Simulation summary

IrWTe4 [Cm] / r2SCAN+rVV10 / in-plane electron effective mass 0.91 m0 / me* (DOS) 4.2 m0 / CB effective density of states at 300 K 2.2e+20 cm^-3 / CB1–CB2 separation within the CBM spin channel 0.08 eV / hole effective mass mh* 0.80 m0 / effective hole mass in the layer plane 1.1 m0
ScCdSn [Cmmm] / r²SCAN / spectral reflectance R(λ) at 450 nm 56 % / spectral reflectance R(λ) at 550 nm 60 % / spectral reflectance R(λ) at 633 nm 60 % / spectral reflectance R(λ) at 650 nm 61 %
Sc2Pt3Cu2 [C2/m] / r²SCAN / avg. Bader vol. (Sc) 9.8 Å³ / avg. Bader vol. (Pt) 21.8 Å³ / avg. Bader vol. (Cu) 13.2 Å³
CsUO3Br [P2_1/m] / r2SCAN+rVV10 / b-axis hole mass mh,b 2.7 m0 / effective hole mass 9° away from the [10−1] direction 21 m0 / [101] hole mass 33 m0
RbMnSb [P4/nmm] / HSE06 / calculated band-gap energy 1.75 eV
Cd4GeS6 [Cc] / r²SCAN / average volume per atom 23.8 Å³ per atom [observed: volume = 23.06 Å³/atom (293 K, diffraction)]
Pd2AuSn2 [P3m1] / r²SCAN / DOS at EF 0.33 per eV per atom
SrNiGe [Pnma] / r²SCAN / avg. Bader vol. (Sr) 20.4 Å³ / avg. Bader vol. (Ni) 18.3 Å³ / avg. Bader vol. (Ge) 28.9 Å³
Li2Ga7 [Cm] / r²SCAN / energy above the convex hull 0.0 meV atom⁻¹ / energy of cohesion 2.79 eV atom⁻¹ / D_calc 4.90 g cm⁻³
Co5Ni6Pd [Cmmm] / r²SCAN / DOS at EF 0.72 per eV per atom
half-Heusler HfCoSb / r²SCAN / per-atom electron population of the occupied Hf(5d) states 3.2 / VBM-referenced center of mass of the occupied Hf 5d partial DOS -2.04 eV / per-atom electron population of the occupied Co(3d) states 8.1 / VBM-referenced center of mass of the occupied Co 3d partial DOS -1.15 eV / per-atom electron population of the occupied Sb(5s) states 1.4 / VBM-referenced center of mass of the occupied Sb 5s partial DOS -9.97 eV
LaNi5B2 [Immm] / r²SCAN / avg. Bader vol. (La) 18.5 Å³ / avg. Bader vol. (Ni) 11.5 Å³ / avg. Bader vol. (B) 8.7 Å³
La2CuZnAl6 [P4mm] / r²SCAN / DOS at EF 0.19 per eV per atom
C7H4N2O2Se [P21] / r2SCAN+rVV10 / energy offset between the first and second valence bands 0.04 eV
CuIrS2 [P1] / r²SCAN / cohesive energy including spin-orbit coupling 4.38 eV atom⁻¹
NbW7 [P4/mmm] / r²SCAN / mean net atomic charge of Nb from Bader analysis 0.83 e / mean net atomic charge of W from Bader analysis -0.12 e